DFT results

zinc-blende gallium phosphide (space group #216); PBEsol; volume per atom: 20.1 Å³/atom; vs experiment: volume 20.24 Å³/atom (diffraction)
AuIn2 (space group #225), P = 1 GPa; PBEsol (remark: without LO-TO splitting); top zone-centre optical mode: 125 cm⁻¹
hawleyite (cadmium sulfide), +2.4% biaxial strain parallel to (001), zero out-of-plane strain; HSE06; theoretical Eg^dir: 1.690 eV; vs experiment: unstrained CdS (β, zincblende, F-43m): band gap 2.5 eV
CdZnS2 (space group #115); PBEsol; volume per atom: 21.9 Å³/atom
rock-salt yttrium antimonide, in the unit cell of LaSb; PBEsol; avg. NN distance rNN: 3.226 Å; mean distance d_avg of the 6 nearest atoms from the Y site: 3.226 Å
antifluorite Na2Se (space group Fm-3m); PET-OMAD-S (machine-learned potential); Voigt–Reuss–Hill shear modulus: 13.86 GPa; Young's modulus (Voigt–Reuss–Hill average): 34.69 GPa; C11: 42.25 GPa; C12: 13.82 GPa; C44: 13.62 GPa; Hill-averaged Poisson ratio: 0.252
CsCl-type CaPd (space group Pm-3m); PET-OMat-S (machine-learned potential); speed of sound (longitudinal, polycrystalline): 3.469 km/s; polycrystalline shear wave velocity: 1.343 km/s; elastic Debye temperature θD: 161.3 K
InBPSb (space group #156); LDA (remark: doubtful: the gap is so narrow that the bands may be inverted); average electron effective mass: 0.27 m_0